Compound; Symmetry; lab value; Method; Average volume per atom [Å³ per atom]
CuRhO2; P6_3/mmc, no. 194; CuRhO2 (R-3m): volume = 11.71 Å³/atom (diffraction); r2SCAN+U; 12
La12Ru36Si23N; P-6m2, no. 187; -; r2SCAN; 17
Ba2CaTe3; P-3m1, no. 164; -; r2SCAN+rVV10; 39
Ti2In2N; R-3m, no. 166; -; r2SCAN; 16
magnesium indium selenide; I-4, no. 82; -; r2SCAN; 29
CsKSi2; I41/acd; -; r2SCAN+rVV10; 34
Cu2CoMnO4; P2/m; -; r2SCAN+U; 11
Sc2GeSe; Cmcm, no. 63; -; r2SCAN; 20
LiIr2Te4; P-3m1, no. 164; -; r2SCAN+rVV10; 22
Ca18HfSn11O42; P1, no. 1; -; r2SCAN; 13
Th8C7O; Fm-3m; -; r2SCAN; 19
Co24Pt5; I-43m, no. 217; -; r2SCAN; 12